r²SCAN run on MnFe2Ga3 (C2/m) finished: volume = 13.2 Å³ per atom
HSE06 run on cubic Cs2PbCl6 (Fm-3m) finished: calculated least direct gap = 2.43 eV
r²SCAN run on LaCoAs2 (P4/nmm), (101) surface finished: surface energy = 0.93 J/m²
r²SCAN run on A15 Nb3Ge (Pm-3n), (210) surface finished: surface energy = 2.11 J/m²
r²SCAN run on Heusler LiNi2Ge, (331) slab, nonmagnetic calculation finished: work function = 3.78 eV
r²SCAN run on monoclinic Pd3PtCu6 (P21/m) finished: bulk modulus = 179 GPa
HSE06 run on hexagonal Sr2(NO3)(OH)3 (P-62m) finished: calculated least direct gap = 5.16 eV
r2SCAN+U run on orthorhombic Ba3CrO6 (Cmc21) finished: density = 4.61 g/cm³, energy above competing phases = 19 meV/atom
r²SCAN run on trigonal NaSbTeO6 (P-31c) finished: volume = 13.4 Å³ per atom
HSE06 run on triclinic MnC4N4H20Te2 (P-1) finished: calculated band gap = 2.45 eV
derived from VASP (r2SCAN) and from the RPA on formation and cohesion (on r2SCAN's orbitals) run on LaScSi (I4/mmm) finished: excess of the RPA's formation energy over the functional's = 0.069 eV per atom
GGA-PBEsol run on cubic Y6Ga2N (Fm-3m), (100) slab finished: surface energy = 1.08 J/m²
r²SCAN run on L12 TiPt3 (Pm-3m) finished: volume = 15.2 Å³ per atom [measured: volume 14.80 Å³/atom (diffraction)]
r²SCAN run on tetragonal Zr3Ni4Sb4 (I-42m) finished: volume = 20.1 Å³ per atom
G0W0@r2SCAN run on monoclinic ZrS3 (P21/m) finished: calculated excess of the least direct gap over the band gap by G0W0, before the exciton = 0.08 eV
r²SCAN run on YNb2Fe9 (R-3m) finished: largest atomic moment = 2.69 μB, magnetisation = 1.26 T, size of the spin polarisation at Fermi level = 12 %, lead of parallel spins over the best other order = 34 meV per magnetic atom